First-principles data

AlGa2As3 (space group F222) was studied in DFT (PBEsol), where its electronic DOS in a window of about ±0.4 eV centered on the Fermi energy equals 0.347 states/eV per atom and its highest zone-center phonon frequency of the computed cell equals 289.8 cm^-1.

Within hybrid DFT (HSE06), Ta5NbN6 (space group P-6) (remark: doubtful) is found to have an electronic DOS in a window of about ±0.4 eV centered on the Fermi energy of 0.070 states/eV per atom.

Within rSCAN, L10 PdMn (space group P4/mmm) is found to have an electronic DOS in a window of about ±0.4 eV centered on the Fermi energy of 0.331 states/eV per atom and a maximum local spin moment of 4.123 Bohr magnetons. Measurements on PdMn (CuAuI type, P4/mmm) find an ordered moment of 4.4 μB (for Mn, 298 K, neutron diffraction).

Within rVV10, MoZrS4 (space group Pmmn) (+1.2% strain applied along the [100] axis) is found to have an electronic DOS in a window of about ±0.4 eV centered on the Fermi energy of 0.612 states/eV per atom, an E_strained − E_unstrained of 1.354 meV per atom and a tension-positive uniaxial stress of 1.524 GPa.

Within hybrid DFT (HSE06), Pd3Nb3Ti3ZrHf2 (space group Cmm2) is found to have an electronic DOS in a window of about ±0.4 eV centered on the Fermi energy of 0.722 states/eV per atom and a mixing energy relative to HfTiNbPd and ZrTiNbPd in the P4mm structure of -0.002 meV per atom.

VTi5C6 (space group P-3m1) was studied in hybrid DFT (HSE06), where its electronic DOS in a window of about ±0.4 eV centered on the Fermi energy equals 0.167 states/eV per atom.

Within DFT (LDA), MoNb4Hf (space group Amm2) is found to have an electronic DOS in a window of about ±0.4 eV centered on the Fermi energy of 1.208 states/eV per atom.

Within DFT (r2SCAN), Al4HgIn3Zn4 (space group I4mm) (remark: doubtful) is found to have an electronic DOS in a window of about ±0.4 eV centered on the Fermi energy of 0.301 states/eV per atom.

Cu2GeS3 (space group P31m) was studied in DFT (r2SCAN), where its electronic DOS in a window of about ±0.4 eV centered on the Fermi energy equals 0.367 states/eV per atom.

Within DFT (LDA), AuBaAs (space group P-6m2) is found to have an electronic DOS in a window of about ±0.4 eV centered on the Fermi energy of 0.280 states/eV per atom.

GaRu2Hf3 (space group P4/mmm) was studied in WC, where its electronic DOS in a window of about ±0.4 eV centered on the Fermi energy equals 0.635 states/eV per atom.

Pt2Ta2HfS10 (space group C2/m) was studied in HSE06+D3(BJ), where its electronic DOS in a window of about ±0.4 eV centered on the Fermi energy equals 0.224 states/eV per atom.

Ir6Hf3MnMg2 (space group Immm) was studied in DFT (r2SCAN), where its electronic DOS in a window of about ±0.4 eV centered on the Fermi energy equals 0.228 states/eV per atom, its electron spin polarization in an energy window around EF equals 27.81 % and its maximum local spin moment equals 4.185 Bohr magnetons.

CuIr2Ta (space group Immm) was studied in DFT (LDA), where its electronic DOS in a window of about ±0.4 eV centered on the Fermi energy equals 0.554 states/eV per atom.

Within optB88-vdW, CuTi (space group Pmmm) (same cell size and shape as TiIr) is found to have an electronic DOS in a window of about ±0.4 eV centered on the Fermi energy of 1.215 states/eV per atom, an electron spin polarization in an energy window around EF of 10.68 % and a maximum local spin moment of 0.679 Bohr magnetons.

Within hybrid DFT (HSE06), In10PN (space group P2/m) (same cell size and shape as Y10PN) is found to have an electronic DOS in a window of about ±0.4 eV centered on the Fermi energy of 0.406 states/eV per atom.

Within HISS, Au4Cr (space group C2/m) ((001)-plane biaxial strain: +3%) is found to have an electronic DOS in a window of about ±0.4 eV centered on the Fermi energy of 0.257 states/eV per atom, a maximum local spin moment of 4.222 Bohr magnetons, an E_strained − E_unstrained of 13.97 meV per atom and a direction-averaged in-plane stress σip (positive for tension) of 4.054 GPa. Experimentally, unstrained Au4Cr (Au4X structure, I4/m) has an ordered moment of 3.2 μB (for Cr, literature magnetic measurement).

Within optB86b-vdW, Ti4NbWAl6 (space group C2/m) is found to have an electronic DOS in a window of about ±0.4 eV centered on the Fermi energy of 0.695 states/eV per atom.

HfZr2Ag (space group Cmmm) was studied in DFT (PBEsol), where its electronic DOS in a window of about ±0.4 eV centered on the Fermi energy equals 0.829 states/eV per atom.

Within r2SCAN+SOC, Y10PN (space group P2/m) (+3% biaxial strain in the (001) plane) is found to have an electronic DOS in a window of about ±0.4 eV centered on the Fermi energy of 1.282 states/eV per atom, an E_strained − E_unstrained of 19.01 meV per atom and a direction-averaged in-plane stress σip (positive for tension) of 3.154 GPa.